Calculated properties

Q: What does DFT (PBEsol) give for Ti₂MnCdO₆ (space group Pc, no. 7) (remark: not the ground state)?
A: The lattice constant a is 5.192 Å, the lattice constant b is 5.353 Å and the lattice constant c is 9.184 Å.

Task: estimate the DFT (PBEsol) result for neutral Si on the Te site (SiTe) in zirconium silicon telluride (ZrSiTe) (space group P4/nmm, no. 129) (24-atom cell).
Answer: mean outward shift of the defect site's first shell of neighbours -0.038 Å and largest shift of a host atom 0.077 Å

Q: What does DFT (PBE) give for GeSiN₂O (space group Cm, no. 8)?
A: The volume is 13.2 Å³/atom.

Q: What does MACE-MPA-0+D3(BJ) (machine-learned potential) give for HfSiC2 (space group P3m1)?
A: The lowest optical phonon at the zone centre (negative if imaginary) is -26.64 cm⁻¹.

Q: What does vdW-DF-cx give for the (100) face of BiSr₄Sb (space group I4mm, no. 107) (5.0 Å film) (remark: doubtful: it includes the strain energy of another functional's geometry)?
A: The surface energy is 0.68 J/m2.

Task: estimate the r2SCAN meta-GGA result for Al incorporated on the Hg sublattice (AlHg) (site 1 of 3) in Hg₃Cd₃Se₂Te₄ (space group P1, no. 1) (1 in 6).
Answer: substitution energy -0.21 eV

Q: What does DFT-LDA give for As incorporated on the O sublattice (AsO) in CaSrO₂ (space group R3̄m, no. 166) (1 in 14)?
A: The substitution energy is 7.71 eV.

Q: What does DFT (PBEsol) give for As incorporated on the Si sublattice (AsSi) in diplatinum silicide (Pt₂Si) (space group I4/mmm, no. 139) (1 in 8)?
A: The substitution energy is 2.03 eV.

Experiment gives ZnO (P63mc) an ionisation energy of 7.82 eV (photoemission threshold).
Task: estimate the PW91 result for the (001) face of rocksalt zinc oxide (6.4 Å film).
Answer: ionization energy 5.12 eV

Task: estimate the RPBE result for Co₉WTa₂ (space group R3m, no. 160) (remark: doubtful: it includes the strain energy of another functional's geometry).
Answer: formation energy -0.11 eV/atom

Task: estimate the PET-OMAD-S (machine-learned potential) result for a neutral vacant Te site (VTe) in Pb₄S₂SeTe (space group P1̄, no. 2) (32-atom cell, from the pure elements).
Answer: formation energy 1.93 eV

Q: What does DFT (PBEsol) give for the (101̄0) face of Li₂NaH₃ (space group P3̄m1, no. 164) (5.3 Å film)?
A: The surface energy is 0.68 J/m2.

Q: What does HSEsol give for N incorporated on the O sublattice (NO) (site 8 of 8) in ZrHf₃O₈ (space group P1, no. 1) (1 in 16) (remark: doubtful)?
A: The computed widest gap near the Fermi level is 2.645 eV.

Q: What does r2SCAN+rVV10 give for WTaN₂ (space group Pmm2, no. 25)?
A: The density of states within about 0.4 eV of the Fermi level is 0.377 states/eV per atom.

Task: estimate the DFT (PBEsol) result for NiCoFe₂ (space group Pmmm, no. 47).
Answer: volume 10.8 Å³/atom

Task: estimate the DFT (PBE) result for the (101) face of RuNi (space group P4/mmm, no. 123) (17.0 Å film).
Answer: mean distance to the nearest neighbour 2.544 Å, distance between the film's outermost nuclei 14.78 Å and shortest distance between two atoms 2.473 Å

Task: estimate the PW91 result for Zn incorporated on the Cu sublattice (ZnCu) in delafossite CuLaO₂ (space group R3̄m, no. 166) (12.5% Zn) (remark: doubtful: a missing or small moment may come from starting with too little spin, or none).
Answer: net spin moment of the cell 0.000 μB and largest spin moment on one atom 0.000 μB

Experimentally, SiC (phase not stated) has a work function of 3.5 eV (apparent (Richardson) work function, thermionic emission).
Task: estimate the PBE+D3 result for the (101̄0) face of silicon carbide (SiC) (space group P6₃/mmc, no. 194) (12.4 Å film).
Answer: work function 5.90 eV

Task: estimate the MACE-MPA-0 (machine-learned potential) result for Pb₅SnS₄Se₂ (space group Cmmm, no. 65).
Answer: volume 27.9 Å³/atom

Task: estimate the rSCAN result for a neutral vacant P site (VP) (site 1 of 4) in Ga₂In₅P₇ (space group Cm, no. 8) (28-atom cell) (remark: doubtful).
Answer: net spin moment of the cell 0.908 μB and largest spin moment on one atom 0.100 μB

Task: estimate the DFT (PBEsol) result for the (101̄0) face of NiPd (space group R3̄m, no. 166) (3.8 Å film).
Answer: mean distance to the nearest neighbour 2.451 Å, distance between the film's outermost nuclei 2.779 Å and shortest distance between two atoms 2.333 Å

Task: estimate the DFT-LDA result for the (112̄0) face of AlB₃P₂As₂ (space group R3m, no. 160) (5.1 Å film).
Answer: surface energy 1.40 J/m2

Task: estimate the PBE+D3(BJ) result for a neutral vacant Hf site (VHf) in ZrHf₂S₆ (space group P3̄m1, no. 164) (36-atom cell, from the pure elements).
Answer: formation energy 9.19 eV

Task: estimate the rev-vdW-DF2 result for a 2D slab of SnPbO₂ (space group P2₁/m, no. 11) (1 layer).
Answer: electron affinity 2.43 eV

Q: What does RPBE give for the (110) surface of WSiO4 (space group I41md) (8.7 Å film)?
A: The ionization energy is 4.65 eV.

Experiment gives Mg0.25Zn0.75O (alloy, wurtzite, P63mc) a band gap of 3.8 eV (film, 300 K, optical absorption).
Q: What does HSE06 hybrid DFT give for MgZn3O4 (space group P3m1)?
A: The computed widest gap near the Fermi level is 2.929 eV and the computed gap between filled and empty levels is 2.929 eV.

In experiments on TiSe2 (P-3m1), the volume is 21.60 Å³/atom (diffraction).
Task: estimate the PBE+D3(BJ) result for 1T-titanium diselenide (space group P3̄m1, no. 164).
Answer: volume 20.5 Å³/atom

Task: estimate the DFT (PBEsol) result for the (110) surface of Fe2PtPd (space group Pmmm) (4.3 Å film).
Answer: mean distance to the nearest neighbour 2.505 Å, distance between the film's outermost nuclei 2.284 Å and shortest distance between two atoms 2.460 Å

Q: What does DFT-LDA give for a 2D slab of Mo₂S₃Se (space group P2₁/m, no. 11) (3 layers) (remark: doubtful)?
A: The electron affinity is 4.34 eV.

Task: estimate the r2SCAN+D3(BJ) result for a neutral vacant Mo site (VMo) (site 2 of 2) in Mo₂Ta₂SSe₇ (space group P3m1, no. 156) (36-atom cell).
Answer: density of states within about 0.4 eV of the Fermi level 0.575 states/eV per atom

Q: What does DFT (PBE) give for In₂Sc₄Y₂CN₇ (space group Cm, no. 8) (close pair) (remark: doubtful: the moment doesn't fit the electron count, so bands are partly filled on this k-mesh)?
A: The computed widest gap near the Fermi level is 0.213 eV and the computed gap between filled and empty levels is 0.000 eV.

Q: What does HSE06@PBE give for the (100) face of t-hafnia (3.6 Å film)?
A: The ionization energy is 7.23 eV.